formula, symmetry, functional, cell volume per atom [Å³ per atom], observed
erbium chloride, No. 12, RPBE, 39.0, -
GdAgGe, No. 189, PBE0, 21.3, volume 20.92 Å³/atom (diffraction)
CsYZnSe₃, No. 63, HSE, 30.9, "volume 29.82 Å³/atom (153 K, diffraction)"
alpha-magnesium antimonide, -, revPBE, 27.2, volume 26.18 Å³/atom (diffraction)
ytterbium, No. 225, HSEsol, 40.3, Yb (P63/mmc): volume 41.63 Å³/atom (diffraction)
yttrium nickel borocarbide, No. 139, LAK, 11.1, -
RbBiGeS₄, No. 14, GGA-PBEsol, 26.8, "volume 27.41 Å³/atom (153 K, diffraction)"
LiCa3OsO6, R-3c, BLYP, 12.8, "volume 12.17 Å³/atom (290 K, diffraction)"
KCu₄AsS₄, No. 4, r²SCAN+rVV10, 18.9, "volume 19.65 Å³/atom (293 K, diffraction)"
B2 nickel monoaluminide, -, GGA-PBE, 12.1, volume 11.96 Å³/atom (diffraction)
Mn2ZnAs2, P-3m1, PBE+D3, 14.8, volume 19.13 Å³/atom (diffraction)
Ba₄Ga₄SnSe₁₂, No. 114, DFT-LDA, 27.3, "volume 28.69 Å³/atom (153 K, diffraction)"
Li2WO4, R-3, DFT-LDA, 12.7, volume 13.61 Å³/atom (diffraction)
ilmenite-type sodium bismuthate, -, rVV10, 14.8, volume 14.31 Å³/atom (diffraction)
Rb2AgVS4, Fddd, GGA-PBEsol, 27.3, volume 28.16 Å³/atom (diffraction)
HgCdSBr, Cmmm, RPBE, 50.2, -